DFT results

the barium copper molybdenum selenide Ba$_{2}$CuMoSe$_{6}$ (I4/m) was studied in r2SCAN+rVV10, where its net magnetization equals 0.15 Bohr magnetons per atom. the Ru-Ni-Cu compound Ru$_{2}$NiCu (R-3m) was studied in PET-OMat-S (machine-learned potential), where its elastic stiffness c44 equals 91.09 GPa, its isotropic Poisson ratio (VRH) equals 0.295, its longitudinal sound speed in the polycrystalline material equals 5.814 km/s, its polycrystalline shear wave velocity equals 3.133 km/s and its Θ$_{D}$ (elastic) equals 445.6 K. Ga$_{4}$TeSe$_{2}$S (Cm) ((001) biaxial strain, ε = +2.4%) was studied in DFT (LDA), where its mean atomic volume equals 22.7 Å³/atom. Within r2SCAN+D3(BJ), demicheleite-(Cl) (BiSCl) (Pnma) (+1% biaxial strain in the (001) plane) is found to have a mean atomic volume of 25.9 Å³/atom. As measured, unstrained BiSCl (Pnma) has a volume of 25.33 Å³/atom (diffraction).